First-principles data

Crystal, Symmetry, Case, experimental value, Method, Remark, Result
cubic PdNiIn₂(110), #225, 9.0 Å film, -, DFT (LDA), -, work function Φ 4.79 eV
orthorhombic SnSi₄C₂Ge₃(100), #44, 7.0 Å film, -, DFT (LDA), -, calculated smallest direct gap 0.437 eV
tetragonal ScPt₂Zn, #119, -, -, DFT-HSE06, doubtful: it includes the strain energy of another functional's geometry, formation energy per atom -1.07 eV/atom
tetragonal Ag₃CuAl₃(110), #107, 4.2 Å film, -, r2SCAN+rVV10, -, surface formation energy 1.19 J m-2
monoclinic Al₃GaBP₅, #8, -, -, r2SCAN+D3(BJ), doubtful: it includes the strain energy of another functional's geometry, formation energy per atom -0.52 eV/atom
monoclinic Sc₂Ag₃Ga₂, #12, "substitutional mercury on the gallium site (HgGa), 1 in 8", -, HSE03, -, D(E) averaged from about 0.4 eV below to about 0.4 eV above E_F 0.486 states/eV per atom
rhombohedral Be₃Nb, #166, "neutral niobium-site vacancy (VNb) (16-fold site), 48-atom cell, Nb-rich", -, DFT (LDA), doubtful: it includes the strain energy of another functional's geometry, energy of formation 3.98 eV
cubic CrSbSe(001), #198, 9.4 Å film, -, DFT-r2SCAN, -, ionization energy 4.99 eV
orthorhombic CaTi₂IrO₈, #65, "neutral iridium-on-titanium antisite (IrTi), 24-atom cell", -, DFT-PBEsol, -, D(E) averaged from about 0.4 eV below to about 0.4 eV above E_F 0.405 states/eV per atom
hexagonal lanthanum bromide, #176, -, band gap 5.3 eV, evGW@r2SCAN, -, calculated maximum gap around the Fermi energy 7.042 eV; calculated energy gap between occupied and unoccupied states 7.042 eV
hexagonal Mg₆RhBi₂, #189, -, -, DFT-PBEsol, -, bulk modulus K 46 GPa
rhombohedral Sb₂STe₂, #166, -, "a = 4.168, c = 29.483 Å", HSE06+D3, -, cell length a 4.129 Å; cell length c 29.76 Å; theoretical density 6.017 g/cm3; mean nearest-neighbor separation 2.919 Å; mean spacing of neighbouring layers 9.920 Å